Calculated properties

Formula, Space group, System, lab value, Method, Remark, Result
Rb3Ta2AsS11, Cc, -, "volume = 25.67 Å³/atom (100 K, diffraction)", r2SCAN+rVV10, -, volume 26 Å^3/atom
orthorhombic BaBr2, Pnma, on the r2SCAN+rVV10 structure, -, QSGW, -, calculated band-gap energy 7.7 eV
marcasite-type RuP2, Pnnm, on the r2SCAN structure, "optical gap = 0.8 eV (single crystal, 298 K, contains 0.85 wt% Sn from flux, optical absorption edge)", HSE, -, calculated band-gap energy 1.1 eV
perovskite YTiO3, -, -, "a = 5.672 Å (295 K, X-ray diffraction, on the paper's own axes)", DFT-LDA, -, cell length a 5.585 angstrom; lattice parameter b 7.509 angstrom; c 5.208 angstrom
zinc-blende CdSe, F-43m, -, a = 6.052 Å (cubic), HSE, -, cell length a 6.145 angstrom
CeCo3B2, P6/mmm, -, volume = 11.23 Å³/atom (diffraction), rVV10, -, volume 11 Å^3/atom
alpha-elemental tin, -, -, bulk modulus = 42.5 GPa (semiconducting form), "PET-MAD, Reuss's bound at 300 K, on a structure that the potential relaxed and DFT didn't", -, compression modulus 38 GPa
Cd2SiO4, Fddd, -, -, SCAN, -, formation enthalpy -2.1 eV/atom
monoclinic zirconium(IV) chloride, "P2/c, No. 13", -, volume = 27.82 Å³/atom (diffraction), r2SCAN+D3, -, volume 28 Å^3/atom
LaOs2, P63/mmc, -, -, PBE+D3, -, formation enthalpy 0.0 eV/atom
greenockite (cadmium(II) sulfide), -, -, electronic permittivity = 5.27 (298 K), r2SCANh, -, optical permittivity ε_opt 5.13
HgIn2S4, Fd-3m, -, band gap = 2.0 eV (spinel), B3LYP, -, calculated band-gap energy 1.4 eV
cubic cuprous nitride, -, -, -, revPBE+D3, the highest polar mode's, zone-center transverse-optic mode frequency ω_TO 687 1/cm
rutile germanium oxide, "P42/mnm, No. 136", -, "formation enthalpy = -580.2 kJ/mol (crII, 298.15 K)", HSEsol, -, formation enthalpy -1.8 eV/atom
orthorhombic LiMgVO4, "Cmcm, No. 63", -, -, DFT-LDA, -, optical permittivity ε_opt 3.69
orthorhombic Rb3Ti3O(PO4)3(P2O7), "Pca21, No. 29", -, -, GGA-PBE, -, formation enthalpy -2.5 eV/atom